First-principles data

diamond-cubic Ge / WC (remark: doubtful: so small a gap may close between the k-points) / calculated band gap 0.09 eV
orthorhombic ZnSiN2, -1.5% [010] uniaxial strain / PBE+D3(BJ) (remark: doubtful) / hole mass (harmonic mean over directions) 1.226 m_e
monoclinic InBAl2As4 in Pm, monoclinic, -1.6% [100] uniaxial strain / DFT (LDA) (remark: doubtful) / mean electron mass 0.26 electron masses
cubic ordered Ba0.5Sr0.5TiO3 in Fm-3m, cubic, +1.5% [111] uniaxial strain / rigid-ion Morse (force field) (remark: without LO-TO splitting) / top optical phonon 800 cm⁻¹
tetragonal LaGaAs in I-4m2, tetragonal / PBE+D3 / density of states within about 0.2 eV of the Fermi level 0.290 states/eV per atom
trigonal HfTiWN3 in P3m1, trigonal / DFT-PBEsol (remark: doubtful: it includes the strain energy of another functional's geometry) / energy of formation -1.50 eV per atom
InS in P-6m2, on the lattice of InSe / PET-OMat-S+D3(BJ) (machine-learned potential) / shear modulus (Hill average) 10.88 GPa / Young's modulus (Hill average) 25.81 GPa / elastic constant C11 54.29 GPa / elastic constant C12 13.69 GPa / elastic constant C13 3.35 GPa / elastic constant C33 11.20 GPa
orthorhombic TaCrCo in Amm2, orthorhombic / DFT-PBE / energy of formation -0.18 eV per atom
monoclinic ordered ZnSi0.5Ge0.5Sb2 in Pc, monoclinic / DFT-r2SCAN / energy of formation -0.02 eV per atom
O3-NaCrO2 in R-3m, rhombohedral, -2% [1-100] uniaxial strain / DFT-PBEsol (remark: not the ground state) / net moment 0.75 μB per atom
monoclinic HfO2 in P21/c, monoclinic, (001) biaxial strain, ε = -0.75% / MACE-MPA-0 (machine-learned potential) / energy relative to the unstrained cell 1.614 meV/atom / mean in-plane stress, positive in tension -2.943 GPa
orthorhombic NaAgMnO2 in Cccm, orthorhombic / PBE+U / lattice constant a 9.019 Å / lattice constant b 9.443 Å / lattice constant c 7.210 Å
tetragonal LaAlO3 in I4/mcm, tetragonal / optB88-vdW / volume 11.2 Å³ per atom [expt.: LaAlO3 (Pm-3m): volume 11.08 Å³/atom (diffraction)]
α-quartz SiO2 in P3121, trigonal, under 5 GPa / PET-MAD-S 1.6 (machine-learned potential) / volume 11.4 Å³ per atom [expt.: SiO2 (P3221) at ambient pressure: volume 12.55 Å³/atom (diffraction)]
tetragonal ordered Zr0.5Ti0.5S2 in P-4m2, tetragonal, under 4 GPa / DFT (LDA) / lattice constant a 4.200 Å / lattice constant c 6.053 Å / density 4.158 g/cm³ / mean distance to the nearest neighbour 2.442 Å / shortest distance from Ti to its first shell of neighbours 2.405 Å / longest distance from Ti to its first shell of neighbours 2.405 Å
orthorhombic Ti2TaAl3 in Pmmm, orthorhombic, (100) biaxial strain, ε = +2% / DFT-PBEsol / volume 16.4 Å³ per atom
trigonal CoRuCu in P3m1, trigonal / MACE-MPA-0 (machine-learned potential) / elastic constant C44 76.51 GPa / Poisson's ratio (Hill average) 0.297 / longitudinal speed of sound in a polycrystal 5.641 km/s / transverse speed of sound in a polycrystal 3.028 km/s / elastic Debye temperature 434.3 K
monoclinic Ga3P2As in Cm, monoclinic / DFT-PBEsol / hole mass (harmonic mean over directions) 0.212 m_e
orthorhombic AlTaO4 in Cmmm, orthorhombic / DFT-PBE / calculated smallest direct gap 1.968 eV
TiTaCo6 in P4/mmm / PW91 / density of states within about 0.2 eV of the Fermi level 1.054 states/eV per atom
LaLuO3 in C2/m, -1% uniaxial strain along [100] / DFT-r2SCAN / hole mass (harmonic mean over directions) 2.286 m_e / energy relative to the unstrained cell 0.553 meV/atom / uniaxial stress, positive in tension -0.989 GPa
α-LiFeO2-type LiInO2, (001) biaxial strain, ε = -3% / DFT-PBEsol / static permittivity 18.2
rhombohedral ordered ZnIn0.5Ga1.5O4 in R-3m, rhombohedral / MACE-MPA-0 (machine-learned potential) (remark: without LO-TO splitting) / top optical phonon 618 cm⁻¹
monoclinic GeSi11 in C2, monoclinic, under +0.75% shear between [100] and [010] / GFN1-xTB (tight binding) / calculated smallest direct gap 0.494 eV
rhombohedral ordered Mg0.8Cd0.2Te in R3m, rhombohedral / DFT-PBEsol / calculated band gap 1.51 eV
PdTe2, free-standing 2D crystal / HSE06@PBE / electron affinity 3.79 eV
monoclinic Ir3Te5Se in Cm, monoclinic, (010) biaxial strain, ε = -0.8% / DFT-PBE / lattice constant a 19.75 Å / lattice constant b 4.041 Å / lattice constant c 5.318 Å / density 10.12 g/cm³ / mean distance to the nearest neighbour 2.612 Å / shortest distance from Ir to its first shell of neighbours 2.558 Å
cubic Mn in Im-3m, cubic / MACE-MPA-0 (machine-learned potential) / bulk modulus 115 GPa [expt.: Mn (I-43m): bulk modulus 131 GPa (powder, X-ray diffraction in a diamond anvil cell to 42 GPa)]
rhombohedral ordered Sn0.5Ge0.2Si0.3 in R3m, rhombohedral / GFN1-xTB (tight binding) / shear modulus (Hill average) 20.16 GPa / Young's modulus (Hill average) 54.39 GPa / elastic constant C11 85.20 GPa / elastic constant C12 44.21 GPa / elastic constant C13 44.89 GPa / elastic constant C33 103.2 GPa
In3GaP4 in Amm2, +0.75% biaxial strain in the (001) plane / DFT-PBE / calculated smallest direct gap 0.612 eV [expt.: In0.75Ga0.25P (P63mc): band gap 1.6 eV (nanostructure, 10 K, photoluminescence assigned to band-to-band emission)]
tetragonal Cd2ZnSSe2 in I-4m2, tetragonal / MACE-MPA-0 (machine-learned potential) / energy of formation -0.66 eV per atom
cubic WOs2Al in Fm-3m, cubic / DFT-PBEsol / volume 14.3 Å³ per atom